Task: estimate the r²SCAN+rVV10 result for RbCaI3 (Pnma).
Answer: energy of formation -1.82 eV/atom

Task: estimate the HSE06+D3 result for Mg3Ge3Se4S2 (P-3m1, #164).
Answer: energy of formation -0.88 eV/atom

Task: estimate the GGA-PBEsol result for Ti4SiP3 (P-6m2, #187).
Answer: energy of formation -1.08 eV/atom

Q: What does r²SCAN give for Tl2GaSnAs3O12 (P213, #198)?
A: The energy of formation is -1.46 eV/atom.

Q: What does r²SCAN give for Ca2BAsN4 (I-4)?
A: The energy of formation is -0.77 eV/atom.

Task: estimate the r²SCAN result for SnTi16Pb14BaO48 (P4mm, #99).
Answer: energy of formation -2.59 eV/atom

Q: What does r²SCAN give for BiB2S4 (P4/nnc, #126)?
A: The energy of formation is -0.47 eV/atom.

Q: What does r²SCAN give for YThB5 (Pc)?
A: The energy of formation is -0.60 eV/atom.

Task: estimate the r²SCAN result for Ta2Se (P4/mmm).
Answer: energy of formation -0.51 eV/atom

Task: estimate the r²SCAN result for the nickel indium gallium germanide Ni3InGaGe (P-6m2, #187).
Answer: energy of formation -0.32 eV/atom

Q: What does r²SCAN give for the indium gallium antimonide InGa3Sb4 (P-43m, #215)?
A: The energy of formation is -0.22 eV/atom.

Q: What does GGA-PBEsol give for Nb2CH (P-3m1, #164)?
A: The energy of formation is -0.56 eV/atom.

Task: estimate the r²SCAN result for the thallium indium oxide TlInO2 (Ima2, #46).
Answer: energy of formation -1.29 eV/atom

Q: What does r²SCAN+U give for the niobium tungsten oxide NbWO5 (C2/c, #15)?
A: The energy of formation is -2.53 eV/atom.

Q: What does r²SCAN+U give for FeSi2O5 (Cccm, #66)?
A: The energy of formation is -2.67 eV/atom.

Q: What does rev-vdW-DF2 give for Te4I (R-3m, #166)?
A: The energy of formation is 0.08 eV/atom.

Q: What does r²SCAN give for WSb2O6 (Pc, #7)?
A: The energy of formation is -1.83 eV/atom.

Task: estimate the r²SCAN result for silicon sesquioxide (R-3c, #167).
Answer: energy of formation -2.59 eV/atom

Task: estimate the r²SCAN+U result for bixbyite-type ferric oxide.
Answer: energy of formation -1.66 eV/atom
Measurements on Fe2O3 (trigonal, R-3c) find a formation enthalpy of -824 kJ/mol.

Q: What does r²SCAN give for In2Ni3Se2 shandite?
A: The energy of formation is -0.36 eV/atom.

Q: What does HSE give for fergusonite YNbO4 (C2/c)?
A: The energy of formation is -3.30 eV/atom.

Q: What does HSE06+D3 give for the copper zinc titanium telluride Cu2ZnTiTe4 (P-42m, #111)?
A: The energy of formation is -0.28 eV/atom.

Q: What does r²SCAN give for wurtzite magnesium telluride?
A: The energy of formation is -1.06 eV/atom.
As measured, it has a formation enthalpy of -208 kJ/mol (powder, tabulated experimental enthalpy).

Task: estimate the r²SCAN result for CuLa5GeS4 (R3m, #160).
Answer: energy of formation -1.98 eV/atom